Hf$_{2}$SiGeO$_{8}$ [Imm2, #44]; SevenNet-0+D3(BJ) (machine-learned potential); formation energy from the elements -2.8 eV atom⁻¹
WMoS3Se [P3m1]; r2SCAN meta-GGA (remark: doubtful: it includes the strain energy of another functional's geometry); formation energy from the elements -0.9 eV atom⁻¹
SnHfSiO$_{6}$ [P222$_{1}$, #17], P2221-ordered, unlike-pair fraction 100%; r2SCAN meta-GGA (remark: doubtful: it includes the strain energy of another functional's geometry); formation energy from the elements -2.7 eV atom⁻¹
Pb$_{3}$C$_{2}$Ge [P2$_{1}$, #4]; r2SCAN meta-GGA (remark: doubtful: it includes the strain energy of another functional's geometry); formation energy from the elements 1.1 eV atom⁻¹
InGaAlN$_{3}$ [Cm, #8]; r2SCAN meta-GGA (remark: doubtful: it includes the strain energy of another functional's geometry); formation energy from the elements -0.7 eV atom⁻¹
PdInSn [Amm2]; DFT (PBE) (remark: doubtful: it includes the strain energy of another functional's geometry); formation energy from the elements -0.3 eV atom⁻¹
Sn$_{6}$S$_{5}$Se [P$\bar{3}$m1, #164]; DFT (PBE); formation energy from the elements -0.4 eV atom⁻¹
W2Re2SeTe7 [P3m1]; rVV10; formation energy from the elements 0.1 eV atom⁻¹
ZrSi$_{4}$C$_{3}$Ge$_{2}$ [P3m1, #156]; vdW-DF-cx (remark: doubtful: it includes the strain energy of another functional's geometry); formation energy from the elements 0.0 eV atom⁻¹
Mg4CdZnO6 [P2/m]; SevenNet-0+D3(BJ) (machine-learned potential); formation energy from the elements -2.3 eV atom⁻¹
TaNbNi$_{6}$ [Pmm2, #25]; WC (remark: doubtful: it includes the strain energy of another functional's geometry); formation energy from the elements -0.4 eV atom⁻¹
ZnIn$_{2}$P$_{2}$Cl$_{2}$ [R3m, #160]; rVV10; formation energy from the elements -0.4 eV atom⁻¹
HgPbSeTe [R3m]; PET-MAD-S 1.6 (machine-learned potential); formation energy from the elements -0.3 eV atom⁻¹
Mg$_{2}$ZnSn$_{2}$ [P2/c, #13]; r2SCAN meta-GGA; formation energy from the elements 0.1 eV atom⁻¹
Au$_{2}$Ge$_{2}$Te$_{5}$ [P$\bar{3}$m1, #164]; PET-OMat-S (machine-learned potential); formation energy from the elements -0.1 eV atom⁻¹
Hf$_{5}$As$_{5}$O$_{2}$ [C2/m, #12]; DFT (PBEsol); formation energy from the elements -1.4 eV atom⁻¹
Ga$_{3}$Te$_{4}$ [Fd$\bar{3}$m, #227]; DFT-LDA; formation energy from the elements -0.2 eV atom⁻¹
HfTiO$_{4}$ [P4/mmm, #123]; DFT (PBE) (remark: doubtful: it includes the strain energy of another functional's geometry); formation energy from the elements -3.1 eV atom⁻¹; vs experiment: HfTiO4 (orthorhombic alpha-PbO2 type, disordered, Pbcn): formation enthalpy -2034 kJ/mol (powder, 298 K, oxide-melt solution calorimetry with tabulated oxide enthalpies)
hexagonal NbWN₂Br₂ [P-6m2]; PET-OMat-S (machine-learned potential); formation energy from the elements 0.2 eV atom⁻¹
TiMoN2 [R-3m]; PET-OMAD-S (machine-learned potential); formation energy from the elements -1.1 eV atom⁻¹
BeZn$_{2}$S$_{2}$Se [P3m1, #156]; r2SCAN meta-GGA; formation energy from the elements -0.9 eV atom⁻¹
TaWO$_{4}$ [Cmmm, #65]; DFT (PBEsol) (remark: doubtful: it includes the strain energy of another functional's geometry); formation energy from the elements -2.3 eV atom⁻¹
InS, sheet; PBE+D4; formation energy from the elements -0.5 eV atom⁻¹
Ga2Al2PAs3 [Cm]; PET-OMat-S (machine-learned potential); formation energy from the elements -0.4 eV atom⁻¹
CaSn$_{2}$ZnO$_{4}$ [I4mm, #107]; PBE+D3(BJ); formation energy from the elements -1.6 eV atom⁻¹
Cs$_{2}$ZrF$_{4}$Cl$_{2}$ [P4/mmm, #123]; RPBE (remark: doubtful: it includes the strain energy of another functional's geometry); formation energy from the elements -2.5 eV atom⁻¹
InAlHf$_{2}$O$_{6}$ [P4/mmm, #123]; SCAN (remark: doubtful: it includes the strain energy of another functional's geometry); formation energy from the elements -2.5 eV atom⁻¹
WPtSi [Amm2, #38]; r2SCAN meta-GGA (remark: doubtful: it includes the strain energy of another functional's geometry); formation energy from the elements 0.0 eV atom⁻¹
BeZnSe$_{2}$ [P3m1, #156]; DFT-LDA (remark: doubtful: it includes the strain energy of another functional's geometry); formation energy from the elements -0.7 eV atom⁻¹
YNbC$_{2}$ [R$\bar{3}$m, #166]; DFT (PBEsol); formation energy from the elements -0.5 eV atom⁻¹
Sc$_{4}$AlGaN$_{6}$ [C2/m, #12]; DFT-LDA (remark: doubtful: it includes the strain energy of another functional's geometry); formation energy from the elements -1.9 eV atom⁻¹
CrCoNi$_{2}$B$_{4}$ [Pm, #6]; DFT (PBE); formation energy from the elements -0.3 eV atom⁻¹